Compound, Symmetry, Theory, Remark, Result, experimental value
Eu3PI3, P2_1/m, r²SCAN+rVV10, the magnetic order is undecided, largest local moment 6.85 Bohr magnetons; magnetization 0.98 T; modulus of the electron spin polarization P(E_F) 100 %; magnetic energy difference ΔE = E_other − E_FM (lowest-energy other order) 2 meV per magnetic atom, -
Fe(OH)2Cl·H2O, P1, r²SCAN+rVV10, -, largest local moment 3.90 Bohr magnetons; magnetization 0.00 T; magnetic energy difference ΔE = E_other − E_FM (lowest-energy other order) -18 meV per magnetic atom, -
TiNiP, P-62m, r²SCAN, -, largest local moment 0.27 Bohr magnetons; magnetization 0.14 T; modulus of the electron spin polarization P(E_F) 23 %; magnetic energy difference ΔE = E_other − E_FM (lowest-energy other order) 5 meV per magnetic atom, -
YbAl2O4Cl, P4/mmm, r²SCAN, -, largest local moment 0.88 Bohr magnetons; magnetization 0.00 T; magnetic energy difference ΔE = E_other − E_FM (lowest-energy other order) -4 meV per magnetic atom, -
CaLaVTcO6, Pc, r²SCAN+U, -, largest local moment 1.56 Bohr magnetons; magnetization 0.10 T; magnetic energy difference ΔE = E_other − E_FM (lowest-energy other order) -109.3 meV per magnetic atom, -
BaNi2(PO4)2, R-3, r²SCAN+U, -, largest local moment 1.72 Bohr magnetons; magnetization 0.00 T; magnetic energy difference ΔE = E_other − E_FM (lowest-energy other order) -6 meV per magnetic atom, "ordered moment = 2 μB (for Ni, 4.2 K, neutron diffraction)"
MnCoSi, P-3m1, r²SCAN+rVV10, -, largest local moment 3.08 Bohr magnetons; magnetization 0.72 T; modulus of the electron spin polarization P(E_F) 100 %; magnetic energy difference ΔE = E_other − E_FM (lowest-energy other order) 25 meV per magnetic atom, "MnCoSi (Pnma): ordered moment = 2.6 μB (for Mn, at 4.2 K, by neutron diffraction)"
Cs2UCl6 (cesium hexachlorouranate(IV)), P-3m1, r²SCAN+rVV10, the magnetic order is undecided, largest local moment 1.87 Bohr magnetons; magnetization 0.08 T; magnetic energy difference ΔE = E_other − E_FM (lowest-energy other order) 0.0 meV per magnetic atom, -
Na2Fe5F12, P-1, r²SCAN+U, the magnetic order is undecided, largest local moment 3.45 Bohr magnetons; magnetization 0.88 T; magnetic energy difference ΔE = E_other − E_FM (lowest-energy other order) 0.0 meV per magnetic atom, -
FeCo2Ir2, R-3m, r²SCAN, -, largest local moment 3.00 Bohr magnetons; magnetization 0.18 T; modulus of the electron spin polarization P(E_F) 27 %; magnetic energy difference ΔE = E_other − E_FM (lowest-energy other order) -26 meV per magnetic atom, -
CuMnF4, I4/mcm, r²SCAN+U, -, largest local moment 4.39 Bohr magnetons; magnetization 0.69 T; magnetic energy difference ΔE = E_other − E_FM (lowest-energy other order) -33 meV per magnetic atom, -
CrTh(PO4)2, P-1, r²SCAN+U, -, largest local moment 3.16 Bohr magnetons; magnetization 0.00 T; magnetic energy difference ΔE = E_other − E_FM (lowest-energy other order) -1 meV per magnetic atom, -
Cs2CuO2, P42/mbc, r²SCAN+rVV10, -, largest local moment 0.58 Bohr magnetons; magnetization 0.00 T; magnetic energy difference ΔE = E_other − E_FM (lowest-energy other order) -8 meV per magnetic atom, -
Rb2AgMnF6, I4/mmm, r²SCAN+U, -, largest local moment 3.38 Bohr magnetons; magnetization 0.29 T; magnetic energy difference ΔE = E_other − E_FM (lowest-energy other order) 9 meV per magnetic atom, -
La2Th4Pb2C, I4/mmm, r²SCAN+rVV10, the magnetic order is undecided, largest local moment 0.07 Bohr magnetons; magnetization 0.06 T; modulus of the electron spin polarization P(E_F) 4 %; magnetic energy difference ΔE = E_other − E_FM (lowest-energy other order) 2 meV per magnetic atom, -
CrMoN2, R3m, r²SCAN, -, largest local moment 2.52 Bohr magnetons; magnetization 0.00 T; modulus of the electron spin polarization P(E_F) 0.0 %; magnetic energy difference ΔE = E_other − E_FM (lowest-energy other order) -188 meV per magnetic atom, -